Calculated properties

PET-OMAD-S (machine-learned potential) gives Ti3GaB (space group Cmcm, #63) a formation energy per atom of -0.49 eV/atom.
GGA-PBEsol gives KLiCdS2 (space group P3m1, #156) a mean atomic volume of 22.7 A^3/atom.
HSE06 hybrid DFT gives ZnCdHg2SeTe3 (space group Pmm2) a calculated minimum vertical band gap of 0.578 eV.
GGA-PBEsol predicts that CrMn2Ni (space group Fm-3m, #225) (under biaxial strain of +1.2% in the (001) plane) (remark: doubtful) has a mean atomic volume of 11.3 A^3/atom.
MS-PBEl predicts that NbVMo (space group P3m1, #156) has a density of states N(E) averaged over approximately E_F ± 0.2 eV of 1.085 states/eV per atom and an average Fermi velocity of 3.985 10⁵ m/s.
SevenNet-0+D3(BJ) (machine-learned potential) gives TaNbO2Br4I2 (space group Cm, #8) a lowest optical phonon frequency at Γ (imaginary shown as negative) of -108.6 cm^-1.
GGA-PBEsol gives V2TiSiC4 (space group P3m1, #156) (ε = +2.25% along [0001], all other strain components zero) a density of states N(E) averaged over approximately E_F ± 0.2 eV of 0.550 states/eV per atom, an E(ε) − E(0) of 5.669 meV/atom and a uniaxial stress σ (positive in tension) of 6.962 GPa.
HISS gives Ni3In2Ge (space group P6/mmm, #191) a density of states N(E) averaged over approximately E_F ± 0.2 eV of 0.357 states/eV per atom.
LAK predicts that InGaAl2P2Sb2 (space group Pm) has a mean atomic volume of 26.9 A^3/atom.
WC gives La2CuZnSi2 (space group P-6m2, #187) a density of states N(E) averaged over approximately E_F ± 0.2 eV of 0.863 states/eV per atom.
r2SCAN meta-GGA predicts that Au5In (space group R32) has a density of states N(E) averaged over approximately E_F ± 0.2 eV of 0.283 states/eV per atom, a direction-averaged ω_p of 7.648 eV, an intraband plasma frequency ω_p (E ∥ ab) of 7.598 eV, an unscreened plasma frequency along c of 7.748 eV, a directionally averaged resistivity–mean free path product of 10.69 10⁻¹⁶ Ω m² and a ρλ figure of merit for basal-plane transport of 10.69 10⁻¹⁶ Ω m².
r2SCAN meta-GGA gives Ca3Sn2O7 (space group Cmmm, #65) a lowest optical phonon frequency at Γ (imaginary shown as negative) of -158.2 cm^-1, a mean electronic dielectric constant ε_∞ of 3.817 and a static refractive index n(0) averaged over directions of 1.954.
r2SCAN meta-GGA predicts that HfZr2Cu (space group P4/mmm) (+1.6% biaxial strain in the (001) plane, other dimensions held) has a lowest optical phonon frequency at Γ (imaginary shown as negative) of 94.01 cm^-1.
DFT-LDA predicts that Sr3PdAs4 (space group Immm, #71) has a calculated electronic band gap of 0.00 eV.
DD-r2SCANH gives FrBa2F5 (space group I4/mmm) (on the lattice of FrPb2F5) a calculated electronic band gap of 10.32 eV.
N12 gives β1-V2H a mean atomic volume of 9.3 A^3/atom.
PET-OMat-S (machine-learned potential) predicts that InAl2NP2 (space group Imm2, #44) (under biaxial strain of -1.5% in the (001) plane) has an E(ε) − E(0) of 3.418 meV/atom and an average in-plane normal stress (+ tensile, − compressive) of -1.963 GPa.
GGA-PBEsol gives KTlS3 (space group Cmc2_1, #36) ([001]–[010] shear strain: +1.12%) (remark: without LO-TO splitting) an ω_max(Γ) of 442 cm^-1.
In experiments on unstrained Ni3Sn (Pm-3m), the volume is 13.03 Å³/atom (diffraction). OFR2 predicts that Cu3Au-type Ni3Sn (under biaxial strain of -1.5% in the (001) plane) has a mean atomic volume of 12.3 A^3/atom.
optB88-vdW predicts that HfNb3Sn2 (space group Amm2, #38) (remark: doubtful: it includes the strain energy of another functional's geometry) has a formation energy per atom of -0.11 eV/atom.
PET-OMAD-S (machine-learned potential) predicts that Mg4SeTe3 (space group Cmmm, #65) has a K_0 of 52 GPa.
GGA-PBEsol gives Sr2PtZn3 (space group R-3m) a formation energy per atom of -0.36 eV/atom.
MACE-MPA-0 (machine-learned potential) predicts that chalcopyrite BeCN2 (space group I-42d) has a mean atomic volume of 6.1 A^3/atom.
r2SCAN meta-GGA gives Sc2PbSb (space group R-3m, #166) a density of states N(E) averaged over approximately E_F ± 0.2 eV of 0.438 states/eV per atom and an average Fermi velocity of 5.319 10⁵ m/s.